C14H18Br2N2S2 (P-1): theory against experiment

Volume. Calculations give 10.43 Å³/atom with r2SCAN+rVV10. Experiment gives 11.25 Å³/atom (291 K, diffraction).